SnGe3Si12 (space group R3m) (-0.75% biaxial strain in the (0001) plane) was studied in r²SCAN, where its lattice constant a equals 3.892 Å, its lattice constant c equals 77.24 Å, its density equals 3.312 g/cm³, its mean distance to the nearest neighbour equals 2.372 Å, its shortest distance from Ge to its first shell of neighbours equals 2.389 Å and its longest distance from Ge to its first shell of neighbours equals 2.407 Å.
Within LDA, SnSiO₄ (space group C2) is found to have a lattice constant a of 5.148 Å, a lattice constant b of 9.212 Å, a lattice constant c of 8.683 Å, a density of 3.400 g/cm³, a mean distance to the nearest neighbour of 1.691 Å and a β of the conventional cell of 90.13 °.
Within PBE+U, Sr4Co6SeO16 (space group Fmm2) is found to have a lattice constant a of 13.77 Å, a lattice constant b of 13.78 Å and a lattice constant c of 9.765 Å.
Within PBE, Y₂O₃ (space group R3̄c) (+0.75% biaxial strain in the (0001) plane) is found to have a lattice constant a of 5.847 Å, a lattice constant c of 15.08 Å, a density of 5.040 g/cm³, a mean distance to the nearest neighbour of 2.255 Å, a shortest distance from O to its first shell of neighbours of 2.255 Å and a longest distance from O to its first shell of neighbours of 2.369 Å. In experiments on unstrained Y2O3 (cubic, Ia-3), the density is 5.03 g/cm³ (theoretical density).
CrNbS2Se2 (space group P2/m) (-1.2% uniaxial strain along [010]) was studied in rev-vdW-DF2, where its lattice constant a equals 5.795 Å, its lattice constant b equals 3.358 Å, its lattice constant c equals 5.986 Å, its density equals 5.231 g/cm³, its mean distance to the nearest neighbour equals 2.427 Å and its shortest distance from Se to its first shell of neighbours equals 2.511 Å.
Cd₅MgSe₃Te₃ (space group P3m1) (+0.5% uniaxial strain along [0001]) was studied in PBEsol, where its lattice constant a equals 4.435 Å, its lattice constant c equals 21.86 Å, its density equals 5.377 g/cm³, its mean distance to the nearest neighbour equals 2.698 Å, its shortest distance from Se to its first shell of neighbours equals 2.634 Å and its longest distance from Se to its first shell of neighbours equals 2.682 Å.
NiAs-type CuSn was studied in PBE, where its lattice constant a equals 4.201 Å, its lattice constant c equals 5.069 Å, its density equals 7.813 g/cm³ and its mean distance to the nearest neighbour equals 2.636 Å. In the lab, CuSn (P63/mmc) shows a = 4.198, c = 5.096 Å (NiAs type).
β-GaS (+2% biaxial strain in the (0001) plane) was studied in PBE+D3(BJ), where its lattice constant a equals 3.678 Å, its lattice constant c equals 15.28 Å, its density equals 3.776 g/cm³, its mean distance to the nearest neighbour equals 2.375 Å, its shortest distance from Ga to its first shell of neighbours equals 2.375 Å and its longest distance from Ga to its first shell of neighbours equals 2.457 Å. Measurements on unstrained GaS (hP8, P63/mmc) find a = 3.585, c = 15.5 Å. Measurements on unstrained GaS (hexagonal (lamellar), P63/mmc) find a density of 3.86 g/cm³.
Within r2SCAN+rVV10, Sn₅Ge₃O₈ (space group Imm2) is found to have a lattice constant a of 5.222 Å, a lattice constant b of 5.239 Å, a lattice constant c of 18.60 Å, a density of 6.132 g/cm³, a mean distance to the nearest neighbour of 2.106 Å and a shortest distance from Ge to its first shell of neighbours of 2.056 Å.
Within r²SCAN, A15 Nb₃Ge (space group Pm3̄n) is found to have a lattice constant a of 5.144 Å, a density of 8.574 g/cm³, a mean distance to the nearest neighbour of 2.648 Å, a shortest distance from Nb to its first shell of neighbours of 2.572 Å and a longest distance from Nb to its first shell of neighbours of 3.150 Å. In the lab, it shows a = 5.166 Å (β-W) and a density of 8.47 g/cm³ (β-W type, X-ray density).
Si₂GeSn (space group P4̄m2) was studied in PBE, where its lattice constant a equals 4.125 Å, its lattice constant c equals 5.852 Å, its density equals 4.127 g/cm³, its mean distance to the nearest neighbour equals 2.500 Å, its shortest distance from Si to its first shell of neighbours equals 2.470 Å and its longest distance from Si to its first shell of neighbours equals 2.590 Å.
Mo₂FeKO₈ (space group P3̄m1) was studied in PBE+U, where its lattice constant a equals 5.748 Å and its lattice constant c equals 7.326 Å.
NbHfN₂ (space group P6̄m2) was studied in PBEsol, where its lattice constant a equals 3.024 Å, its lattice constant c equals 5.499 Å, its density equals 11.42 g/cm³ and its mean distance to the nearest neighbour equals 2.211 Å.
HgGd₂CaO₅ (space group I4/mcm) was studied in PBE+U, where its lattice constant a equals 6.632 Å and its lattice constant c equals 12.34 Å.
Within PBE+D3(BJ), ReMo₃S₈ (space group P6̄m2) is found to have a lattice constant a of 3.145 Å, a lattice constant c of 23.99 Å, a density of 5.905 g/cm³ and a mean distance to the nearest neighbour of 2.399 Å.
Within PBE, corundum-type V2O3 (space group R-3c) (-1.5% uniaxial strain along [0001]) is found to have a lattice constant a of 4.887 Å, a lattice constant c of 14.12 Å, a density of 5.114 g/cm³, a mean distance to the nearest neighbour of 1.968 Å, a shortest distance from O to its first shell of neighbours of 1.968 Å and a longest distance from O to its first shell of neighbours of 2.039 Å. Measurements on unstrained V2O3 (corundum, R-3c) find a = 4.949 Å. Measurements on unstrained V2O3 (karelianite, R-3c) find a density of 5.0216 g/cm³ (X-ray density).
Al₃Ag₃N₂F₆ (space group P4̄m2) (at 8 GPa) was studied in PBE, where its lattice constant a equals 3.854 Å, its lattice constant c equals 10.65 Å, its density equals 5.739 g/cm³, its mean distance to the nearest neighbour equals 2.001 Å and its mean distance from the Ag site to its 4 nearest neighbours equals 2.412 Å.
Pb₈HgAu (space group C222) (+3% biaxial strain in the (010) plane) was studied in PBE, where its lattice constant a equals 7.462 Å, its lattice constant b equals 11.95 Å, its lattice constant c equals 7.172 Å, its density equals 10.67 g/cm³, its mean distance to the nearest neighbour equals 3.040 Å and its shortest distance from Hg to its first shell of neighbours equals 3.159 Å.
WGeSi (space group I4mm) (-1% biaxial strain in the (001) plane) was studied in PBE, where its lattice constant a equals 3.254 Å, its lattice constant c equals 8.120 Å, its density equals 10.99 g/cm³, its mean distance to the nearest neighbour equals 2.642 Å, its shortest distance from Ge to its first shell of neighbours equals 2.659 Å and its longest distance from Ge to its first shell of neighbours equals 2.694 Å.
SiGeN2O (space group P21) was studied in PBEsol, where its lattice constant a equals 5.372 Å, its lattice constant b equals 4.987 Å, its lattice constant c equals 5.390 Å, its density equals 3.725 g/cm³, its mean distance to the nearest neighbour equals 1.699 Å and its β of the conventional cell equals 116.7 °.
Within PBE+U, HfGdF₇ (space group P2₁) is found to have a lattice constant a of 6.141 Å, a lattice constant b of 5.879 Å, a lattice constant c of 8.379 Å and a β of the conventional cell of 103.1 °.
CoLiF₄ (space group P2₁/c) (spins alternating (001) planes) was studied in PBE, where its lattice constant a equals 5.515 Å, its lattice constant b equals 4.739 Å, its lattice constant c equals 5.653 Å, its density equals 3.515 g/cm³ and its mean distance to the nearest neighbour equals 1.925 Å. When CoLiF4 (P21/c) is measured, a = 5.435, b = 4.653, c = 5.539 Å (170 K, neutron powder diffraction, on the paper's own axes).
Within PBEsol, B33 ZrNi (space group Cmcm) is found to have a lattice constant a of 3.266 Å, a lattice constant b of 9.869 Å, a lattice constant c of 4.011 Å, a density of 7.703 g/cm³, a mean distance to the nearest neighbour of 2.616 Å and a shortest distance from Ni to its first shell of neighbours of 2.586 Å. When ZrNi (Cmcm) is measured, a = 3.262, b = 9.972, c = 4.103 Å (orthorhombic Cmcm, 300 K, powder XRD, on the paper's own axes).
Within PBEsol, Mo₄W₃ (space group R3m) (+1.5% uniaxial strain along [0001]) is found to have a lattice constant a of 4.420 Å, a lattice constant c of 19.35 Å, a density of 14.23 g/cm³, a mean distance to the nearest neighbour of 2.713 Å, a shortest distance from W to its first shell of neighbours of 2.712 Å and a longest distance from W to its first shell of neighbours of 2.765 Å.
Sn₄C₃Ge (space group P3m1) (-3.6% biaxial strain in the (11-20) plane) was studied in rev-vdW-DF2, where its lattice constant a equals 3.641 Å, its lattice constant c equals 12.31 Å, its density equals 6.630 g/cm³, its mean distance to the nearest neighbour equals 2.219 Å, its shortest distance from C to its first shell of neighbours equals 2.163 Å and its longest distance from C to its first shell of neighbours equals 2.246 Å.
Within PBEsol, Hf3ZrO8 (space group P-42m) is found to have a lattice constant a of 5.036 Å, a lattice constant c of 5.142 Å, a density of 9.610 g/cm³, a mean distance to the nearest neighbour of 2.057 Å, a shortest distance from Zr to its first shell of neighbours of 2.083 Å and a longest distance from Zr to its first shell of neighbours of 2.083 Å.
Within PBE+U, RhGdB₂ (space group Pnma) is found to have a lattice constant a of 6.026 Å, a lattice constant b of 5.399 Å and a lattice constant c of 6.367 Å.
Within PBE+D3(BJ), LaZrBr2 (space group R3m) (+0.5% biaxial strain in the (0001) plane) is found to have a lattice constant a of 3.707 Å, a lattice constant c of 29.27 Å, a density of 5.576 g/cm³, a mean distance to the nearest neighbour of 2.914 Å, a shortest distance from Zr to its first shell of neighbours of 2.787 Å and a longest distance from Zr to its first shell of neighbours of 2.787 Å.
TiSnPb₂O₆ (space group Pmm2) was studied in PBEsol, where its lattice constant a equals 3.995 Å, its lattice constant b equals 7.928 Å, its lattice constant c equals 4.150 Å, its density equals 8.554 g/cm³, its mean distance to the nearest neighbour equals 2.046 Å and its shortest distance from Pb to another atom equals 2.497 Å.
Pb₁₈Fe₆Tb₅ (space group F4̄3m) was studied in PBE, where its lattice constant a equals 14.32 Å.
TiTaSiGe (space group Pmm2) (-1% uniaxial strain along [010]) was studied in r²SCAN, where its lattice constant a equals 3.572 Å, its lattice constant b equals 7.552 Å, its lattice constant c equals 4.680 Å, its density equals 8.668 g/cm³, its mean distance to the nearest neighbour equals 2.588 Å and its shortest distance from Si to its first shell of neighbours equals 2.546 Å.
Within PBEsol, SnGaCu (space group I4mm) is found to have a lattice constant a of 3.047 Å, a lattice constant c of 11.58 Å, a density of 7.783 g/cm³ and a mean distance to the nearest neighbour of 2.696 Å.